DFT-r2SCAN run on Li-Fe-Pt compound LiFe2Pt9 (P4/mmm) finished: density = 17.85 g/cm³, energy above competing phases = 9 meV/atom, cohesive energy = 5.52 eV/atom, states at Fermi level = 0.65 per eV per atom
r²SCAN+rVV10 run on copper gallium rhodium sulfide (CuGa2RhS5) (P1) finished: energy above competing phases = -6 meV/atom
HSE06 with spin-orbit coupling run on InGaSnGe2Te (Pmma) finished: inversion energy by HSE06 (negative if inverted) = -0.56 eV
DFT-r2SCAN run on A15 Mo3Si (Pm-3n) finished: shear modulus = 140 GPa, Young's modulus = 357 GPa; vs experiment: Young's modulus = 294.2 GPa (293 K)
DFT-r2SCAN run on LaFe2CAs (Cmcm) finished: bulk modulus = 97 GPa
r²SCAN0 run on sodium calcium neodymium fluoride (NaCaNdF6) (P3) (remark: 4f levels left out) finished: calculated band gap = 11.1 eV
DFT-r2SCAN run on NbFe12Co3Be32 (I-4m2) finished: shear modulus = 149 GPa, Young's modulus = 338 GPa
DFT-r2SCAN run on NaSiB3 (R-3m) finished: bulk modulus = 112 GPa
r²SCAN+D4 run on Zn3Ge2Sb4 (P-43m) finished: volume = 27 Å³/atom
DFT-r2SCAN run on strontium titanium hydride (SrTi2H6) (P-1) finished: density = 3.29 g/cm³, energy above competing phases = 49 meV/atom, cohesive energy = 3.33 eV/atom, states at Fermi level = 0.23 per eV per atom
DFT-HSE06 run on BiI2F (P-3m1) finished: calculated least direct gap = 2.34 eV, calculated band gap with spin-orbit coupling = 0.76 eV
r²SCAN+U run on Ba2SrY2Cu2PtO10 (C2/m) finished: largest atomic moment = 0.64 μB, magnetisation = 0.00 T, lead of parallel spins over the best other order = -3 meV per magnetic atom
PBEsol+DMFT at 600 K with a fixed double counting run on palladium boride (Pd5B) (P2_1/c) finished: magnetic ions' share of the states at the poorer edge of the gap by DMFT, taken as 0 if there is no gap or a wide band sets it = 0.00 %
DFT-r2SCAN run on Mo-Co compound MoCo (Cmme), (001) facet finished: work function = 4.5 eV
DFT-r2SCAN run on Bi2O3 (R3) finished: volume = 20 Å³/atom; vs experiment: Bi2O3 (P-421c): volume = 16.91 Å³/atom (diffraction)
r²SCAN+rVV10 run on magnesium mercury cobalt telluride (MgHg2CoTe4) (I-42m) finished: bulk modulus = 44 GPa
DFT-r2SCAN run on B2 ScAl (Pm-3m) finished: formation energy = -0.5 eV/atom
DFT-r2SCAN run on rhenium nitride (ReN2) (C2/m) finished: volume = 9 Å³/atom
r²SCAN+U+rVV10 run on Bi2Fe2O5 (Pnma) finished: calculated band gap = 1.8 eV
r²SCAN+rVV10 run on V3NiSb5 (Pmma) finished: volume = 21 Å³/atom
DFT-r2SCAN run on Ir-Bi compound Ir5Bi (C2/m) finished: volume = 18 Å³/atom
DFT-r2SCAN run on chromium germanide (CrGe3) (Pmma) finished: density = 5.39 g/cm³, energy above competing phases = 97 meV/atom, cohesive energy = 3.69 eV/atom, states at Fermi level = 0.06 per eV per atom
r²SCAN+rVV10 run on Ba2Bi (I4/mmm) finished: net magnetic moment = 0.0 μB/atom
r²SCAN+rVV10 run on cobalt gallium niobium sulfide (CoGaNbS4) (P2_1/m) finished: volume = 19 Å³/atom